Calculated properties

With hybrid DFT (HSE06), we obtain for MgPbO3 (R3c) a computed band gap E_g of 2.1 eV.

Calculations on the (110) surface of fluorite-type LuH2 (Fm-3m) (5.3 Å film) with DFT-PBEsol yield a surface formation energy of 1.4 J/m^2.

Calculations on the (0001) surface of hcp Gd (P63/mmc) (5.8 Å film) with WC (remark: doubtful) yield a near-Fermi-level density of states (DOS, window half-width ≈ 0.2 eV) of 3.040 states/eV per atom and a spin polarization near the Fermi level of -39.42 %.

With HSE06@PBE, we obtain for a neutral O-site vacancy (V_O) (site 2 of 5) in Mg2Zn3O5 (R3m, no. 160) (30-atom cell) a computed widest gap in the density of states around E_F of 1.640 eV and a computed HOMO-LUMO energy gap ΔE_HL of 1.640 eV. In the lab, Zn0.6Mg0.4O (alloy, wurtzite, P63mc) shows an optical gap of 4.35 eV (film, 298 K, direct-gap plot, excitonic edge, barrier layer, optical transmittance).

Calculations on a (10-10)-oriented surface of 4H-SiC (P63mc, no. 186) (8.0 Å film, hydrogen-capped) with DFT-PBEsol yield an E_surf with the bulk solid and H2 molecules as reference states of -0.006 J/m^2.

Calculations on HfNbAlC (P-3m1, no. 164) with DFT (r2SCAN) yield a near-Fermi-level density of states (DOS, window half-width ≈ 0.4 eV) of 0.324 states/eV per atom.

Calculations on InAlSe3 (R3c, no. 161) with DFT-PBEsol yield a formation enthalpy of -0.6 eV atom⁻¹.

Calculations on an atomically thin sheet of WSeTe (under +1.2% of biaxial strain in its plane) with r2SCAN+rVV10 (remark: doubtful) yield an IP of 5.6 eV.

Calculations on a (1 0 0)-oriented surface of rutile SnO2 (7.2 Å film) with rigid-ion Morse (force field) yield a surface formation energy of 2.2 J/m^2.

Calculations on a (11-20)-oriented surface of RuPt (P-6m2, no. 187) (9.6 Å film) with DFT (r2SCAN) yield a surface formation energy of 2.5 J/m^2.

Calculations on an atomically thin sheet of Ge2SSe with PBE0@PBE yield a computed widest gap in the density of states around E_F of 2.152 eV and a computed HOMO-LUMO energy gap ΔE_HL of 2.152 eV.

With DFT-PBE, we obtain for a (0 1 0)-oriented surface of W2GeSi3 (Amm2, no. 38) (6.9 Å film) a near-Fermi-level density of states (DOS, window half-width ≈ 0.2 eV) of 0.691 states/eV per atom.

With PET-MAD-S 1.6 (machine-learned potential), we obtain for Y2AlSi2 (Immm, no. 71) a cell volume per atom of 20 Å3/atom. In the lab, it shows a volume of 20.17 Å³/atom (diffraction).

Calculations on a (11-20)-oriented surface of wurtzite InN (7.2 Å film) with PBE+D3(BJ) yield an E_vac − E_CBM of 4.8 eV. Measurements on InN (P63mc) find an electron affinity of 5.8 eV (approximate).

With LAK, we obtain for a Ga atom occupying a Cd lattice site (Ga_Cd) in CdPtF6 (R-3, no. 148) (1 in 4) a maximum site-projected spin moment of 0.799 Bohr magnetons.

Calculations on neutral S on the Te site (S_Te) (next to 3 Sb) in a sheet of GeSb2S2Te2 (28-atom cell) with DFT-PBE (remark: doubtful) yield an E_vac − E_CBM of 5.0 eV.

With RPBE, we obtain for an atomically thin sheet of Ga2SeS (remark: doubtful) an E_vac − E_CBM of 3.9 eV.

Calculations on a (11-20) slab of MoN (about 9 Å thick, with W for the outermost Mo) with DFT (r2SCAN) yield a near-Fermi-level density of states (DOS, window half-width ≈ 0.2 eV) of 0.586 states/eV per atom.

With PET-OMat-S (machine-learned potential), we obtain for a neutral In-site vacancy (V_In) (site 2 of 3) in In3Ga2P3As2 (Imm2, no. 44) (30-atom cell, from the pure elements) an energy of formation of 3.3 eV.

With rev-vdW-DF2, we obtain for 1T-PtSe2 (under +1.5% of biaxial strain in the (0001) plane) a lattice constant a of 3.830 Å and a c of 4.896 Å. When unstrained PtSe2 (Cd(OH)2 type, P-3m1) is measured, a = 3.728, c = 5.081 Å (293 K, X-ray powder diffraction).

With DFT-PBE, we obtain for a neutral Si-site vacancy (V_Si) in a sheet of Pb3SiC2 (24-atom cell) a near-Fermi-level density of states (DOS, window half-width ≈ 0.4 eV) of 0.361 states/eV per atom.

With SevenNet-l3i5 (machine-learned potential), we obtain for EuRh2As2 (I4/mmm) a cell volume per atom of 20 Å3/atom.

Calculations on a (11-20)-oriented surface of TiP-type ZrAs (3.8 Å film) with DFT (r2SCAN) yield a near-Fermi-level density of states (DOS, window half-width ≈ 0.2 eV) of 0.483 states/eV per atom.

Calculations on the (001) surface of ZrTa2Si6 (C222) (20.1 Å film) with RPBE yield a work function φ of 4.0 eV.

Calculations on cubic BAs (F-43m, no. 216) with HSE06@PBE yield a computed band gap E_g of 1.9 eV. When it is measured, the band gap is 1.83 eV (zincblende, single crystal, UV-Vis transmission).

With DFT (r2SCAN), we obtain for a Nb atom occupying a Ti lattice site (Nb_Ti) (site 1 of 2) in Ti4Co4SbAs3 (P-43m, no. 215) (1 in 8) a substitution energy E_sub of 1.5 eV.

Calculations on PdNi3 (Pmmm, no. 47) with DFT-PBEsol yield a min. optical phonon freq. at Γ (imag. as negative) of 125.7 cm-1.

With DFT-PBEsol, we obtain for Fe3Co3Pd2PtNi3 (Pm, no. 6) an average bond length from Pt to its 12 closest atoms of 2.613 Å and an average bond length from Pd to its 12 closest atoms of 2.585 Å.

With DFT-PBE, we obtain for a (0 1 0)-oriented surface of Mn3Pd2Au (Cmmm, no. 65) (12.0 Å film) a near-Fermi-level density of states (DOS, window half-width ≈ 0.2 eV) of 0.602 states/eV per atom, a spin polarization near the Fermi level of -68.58 % and a maximum site-projected spin moment of 4.274 Bohr magnetons.

With rev-vdW-DF2, we obtain for an atomically thin sheet of PAsO4 (Pnma, no. 62) (1 layer) a CBM effective mass of 1.67 m_0.

With DFT-PBEsol, we obtain for a (1 0 0)-oriented surface of TiNbO4 (Cmmm, no. 65) (6.6 Å film) a computed band gap E_g of 0.0 eV.

Calculations on a (0 0 1)-oriented surface of alpha-cristobalite SiO2 (P41212, no. 92) (10.6 Å film) with DFT (r2SCAN) yield an E_vac − E_CBM of 3.9 eV. When SiO2 (amorphous) is measured, the electron affinity is 0.9 eV (298 K).